Calculations on La3MnN3 [Cmcm] with r2SCAN yield a theoretical band gap of 0.00 eV.
Calculations on BiMnO3 [C2/c] with r2SCAN+U yield a density of 8.30 g/cm³. When BiMnO3 (perovskite) is measured, the density is 8.43 g/cm³ (from unit-cell volume).
Calculations on Cs1 Cu3 O2 [P-3m1, no. 164] with PBE yield a formation energy of -0.73 eV/atom.
With HSE06, we obtain for RbTl2TaS4 [Ama2] a theoretical band gap of 3.34 eV.
Calculations on I4 Li1 Th1 [P-1, no. 2] with r2SCAN+rVV10 yield a formation energy of -1.35 eV/atom.
With r2SCAN, we obtain for Cu1 O2 Zn1 [C2/m, no. 12] a largest atomic moment of 0.62 μB.
With r2SCAN+rVV10, we obtain for I2 S2 V1 [P-1, no. 2] a formation energy of -0.60 eV/atom.
With r2SCAN+rVV10, we obtain for IrOF4 [C2/c] a largest atomic moment of 0.97 μB, a magnetisation of 0.00 T and a lead of parallel spins over the best other order of -103 meV per magnetic atom.
With the learned potential PET-MAD (at r2SCAN's structures), we obtain for Ca2 Cu2 Si3 Zn1 [Amm2, no. 38] a formation energy by a learned potential of -0.444 eV per atom, a height by a learned potential above the mixture, or above the other try of 24 meV per atom and a pressure by a learned potential at DFT's cell of -0.3 GPa.
With PBEsol, harmonic, we obtain for Br1 Cs1 I1 [I4/mmm, no. 139] a lowest optical phonon at Γ (negative if imaginary) by PBEsol of 16 cm⁻¹, a highest phonon at Γ without the LO shift by PBEsol of 175 cm⁻¹, a lowest phonon among the waves that double the cell (negative if imaginary) by PBEsol of 6 cm⁻¹, a most imaginary phonon (negative, or 0 if there is none) by PBEsol of 0 cm⁻¹, a top of the phonon spectrum by PBEsol of 176 cm⁻¹ and a mean phonon frequency by PBEsol of 62 cm⁻¹.
Calculations on perovskite LaWN3 with r2SCAN yield a magnetic moment of 0.00 μB/atom.
With PBE, we obtain for Cr2 F2 Ge1 O4 [P42/mnm, no. 136] a density of 4.93 g/cm³ and a cohesive energy of 4.94 eV/atom.
Calculations on MgAgAs-type ErAuSn with r2SCAN+rVV10 yield a volume of 24.1 Å³/atom. Experiment gives it a volume of 24.02 Å³/atom (diffraction).
Calculations on Ba3 Si8 [R32, no. 155] with r2SCAN yield a formation energy of -0.18 eV/atom.
Calculations on Ba2 Mo1 O6 Sr1 [I4/m, no. 87] with r2SCAN yield a density of 5.85 g/cm³ and a cohesive energy of 5.72 eV/atom.
With r2SCAN+U+rVV10, we obtain for Cl4 Fe1 Rb1 [P21, no. 4] a formation energy of -1.50 eV/atom.
With r2SCAN, we obtain for Ca1 H4 Mg1 [Cmc21, no. 36] a formation energy of -0.46 eV/atom.
With r2SCAN, we obtain for C1 Fe8 Zn2 [Cmmm, no. 65] a bulk modulus of 158 GPa.
Calculations on Mg2Ga2O5 [Cm] with r2SCAN yield a formation energy of -2.43 eV/atom.
With r2SCAN+U, we obtain for Al1 Li1 O6 V4 [P2/m, no. 10] a density of 4.97 g/cm³.
With PBE, we obtain for Se3 Te1 Tl8 [P-4, no. 81] a magnetic moment of 0.00 μB/atom.
With r2SCAN, we obtain for H7 Mn2 Nb1 [Cc, no. 9] a formation energy of 0.00 eV/atom.
With HSE06, we obtain for Br6 Hf2 Po1 [C2/m, no. 12] a theoretical band gap of 1.68 eV.
With r2SCAN, we obtain for Au1 Na1 Te1 [P63/mmc, no. 194] a density of 7.22 g/cm³, an energy above competing phases of 13 meV/atom, a cohesive energy of 2.87 eV/atom and a states at Fermi level of 0.03 per eV per atom.